Calculated properties

## rhombohedral NiO in R-3m, +0.75% [1-100] uniaxial strain
DFT-r2SCAN results
largest on-site spin moment: 1.558 μ_B
E_strain: 0.335 meV atom⁻¹
σ (uniaxial, tension positive): 1.820 GPa
measured: unstrained NiO (rhombohedral, R-3m): ordered moment = 2 μB (for Ni, neutron diffraction)

## tetragonal Nb2BaAg2O7 in I4/mmm
DFT-PBEsol results
ΔE_f: -2.18 eV per atom

## trigonal Mo2W2SeTe7 in P3m1, under uniaxial strain of +2% in the [1-100] direction, other dimensions fixed
DFT (LDA) results
theoretical band gap: 0.21 eV

## monoclinic TaTe2 in C2/m, +1.5% (100) biaxial strain
rev-vdW-DF2 results
atomic volume: 26.8 Å^3/atom
measured: unstrained TaTe2 (C2/m): volume = 26.32 Å³/atom (diffraction)

## cubic Mo2Y2O7 in Fd-3m, P = 5 GPa
DFT-r2SCAN results
density of states within about 0.4 eV of the Fermi energy: 0.217 states/eV per atom
spin polarization around the Fermi energy: 99.93 %
largest on-site spin moment: 1.755 μ_B

## tetragonal Pt6MnCr in P4/mmm, +1% (110) biaxial strain
DFT-r2SCAN results
lattice strain perpendicular to the (110) planes: -0.868 %

## tetragonal FeV4O4 in I4/m
DFT-PBEsol results
magnetic moment per atom: 0.17 μB/atom

## tetragonal PbGaPt2Ca in P4/nmm
SCAN results
density of states within about 0.2 eV of the Fermi energy: 0.436 states/eV per atom